Simulation summary

compound & symmetry & case & functional & remark & highest optical phonon frequency at Γ [cm-1] & expt. \\
\hline
rhombohedral ordered K$_{0.5}$Na$_{0.5}$F & R-3m & - & GGA-PBE & without LO-TO splitting & 274 & - \\
cubic AsTe & Fm-3m & (001) plane strained biaxially by -0.5% & GGA-PBEsol & without LO-TO splitting & 156 & - \\
SnGeC6 & P-42m & - & GFN1-xTB (tight binding) & without LO-TO splitting & 1014 & - \\
rock-salt vanadium monocarbide & - & - & PET-MAD-S 1.6 (machine-learned potential) & without LO-TO splitting & 509 & - \\
orthorhombic Ta$_2$NiS$_5$ (tantalum nickel sulfide) & Cmcm & (010) plane strained biaxially by +0.5% & PBE+D3(BJ) & without LO-TO splitting & 397 & unstrained Ta2NiS5 (orthorhombic layered, Cmcm): highest zone-centre phonon = 392.6 cm⁻¹ (single crystal, Raman spectroscopy) \\
TiN (titanium mononitride) & - & fixed HfN cell & GGA-PBEsol & without LO-TO splitting & 312 & - \\
monoclinic Sc$_2$InYN$_4$ & P2/m & - & PET-MAD-S 1.6 (machine-learned potential) & without LO-TO splitting & 621 & - \\
tetragonal Na$_4$AuTl$_3$ & P-4m2 & - & GGA-PBEsol & doubtful: it relaxed to a cell whose proportions differ from the given one's by over 8%; without LO-TO splitting & 203 & - \\
orthorhombic Pb$_3$HfSn$_2$O$_9$ & Cmmm & - & SevenNet-0 (machine-learned potential) & without LO-TO splitting & 770 & - \\
wurtzite GaN & P63mc & - & GGA-PBE & without LO-TO splitting & 657 & highest zone-centre phonon = 692 cm⁻¹ (300 K, inelastic x-ray scattering) \\
CsCl-type LuIr & - & - & r²SCAN & without LO-TO splitting & 138 & - \\
wurtzite AlN & P63mc & +2% uniaxial strain along [11-20], other dimensions held & MEAM (force field) & without LO-TO splitting & 775 & AlN (F-43m): highest zone-centre phonon = 646 cm⁻¹ (film, infrared spectroscopic ellipsometry) \\
Pb3SiGe4 & P3m1 & - & SevenNet-0 (machine-learned potential) & without LO-TO splitting & 336 & - \\
Tl2AgTiF6 & Fm-3m & - & GGA-PBE & without LO-TO splitting & 477 & - \\
orthorhombic ordered Sc$_{0.5}$Al$_{0.5}$N & Pmmn & - & GGA-PBE & without LO-TO splitting & 671 & - \\
trigonal ZrSe$_2$ (zirconium(IV) selenide) & P-3m1 & - & PBE+D3(BJ) & without LO-TO splitting & 249 & - \\